Q: What does r²SCAN+rVV10 give for GaRhSrBa [R3m]?
A: The K_0 is 25 GPa.

Q: What does r²SCAN give for Ti6Bi7BaO24 [P1]?
A: The K_0 is 86 GPa.

Task: estimate the r²SCAN+rVV10 result for manganese gallium selenide [P-42m].
Answer: K_0 46 GPa
In experiments on MnGa2Se4 (low-pressure tetragonal phase, I-4), the bulk modulus is 44 GPa (high-pressure X-ray diffraction).

Task: estimate the r²SCAN+U result for wurtzite CoO [P63mc].
Answer: K_0 144 GPa
In the lab, CoO (Fm-3m) shows a bulk modulus of 185 GPa (polycrystal, 298 K).

Task: estimate the r²SCAN result for Sn2Ir2Ba [P4/nmm].
Answer: K_0 105 GPa

Q: What does r²SCAN give for GaCu4Y [F-43m]?
A: The K_0 is 120 GPa.

Q: What does r²SCAN+U give for VCs2F6 [Immm]?
A: The K_0 is 18 GPa.

Q: What does r²SCAN+rVV10 give for TlHgAsS3 [Cmce]?
A: The K_0 is 28 GPa.

Q: What does r²SCAN give for Ir2Y5O12 [C2/m]?
A: The K_0 is 164 GPa.

Task: estimate the r²SCAN result for RuCoP4 [P2/m].
Answer: K_0 185 GPa

Q: What does r²SCAN give for NiFeB2 [Amm2]?
A: The K_0 is 262 GPa.

Q: What does r²SCAN give for ZnPdSm [P-62m]?
A: The K_0 is 92 GPa.